Benchmark for CNS2F5 (P-1)

Volume
- calculated, r²SCAN+D4: 14.94 Å³/atom
- calculated, PET-MAD-S 1.6+D3(BJ) (machine-learned potential): 14.57 Å³/atom
- calculated, rVV10: 14.73 Å³/atom
- calculated, rev-vdW-DF2: 15.1 Å³/atom
- calculated, PET-OMAD-S+D3(BJ) (machine-learned potential): 15.55 Å³/atom
- calculated, r²SCAN+D3(BJ): 14.28 Å³/atom
- calculated, r²SCAN+rVV10: 14.42 Å³/atom
- calculated, PBEsol+D3: 13.05 Å³/atom
- calculated, HSE06+D3: 15.54 Å³/atom
- calculated, HSE06+D3(BJ): 15.64 Å³/atom
- calculated, MACE-MPA-0+D3(BJ) (machine-learned potential): 14.64 Å³/atom
- experiment: 15.72 Å³/atom (diffraction)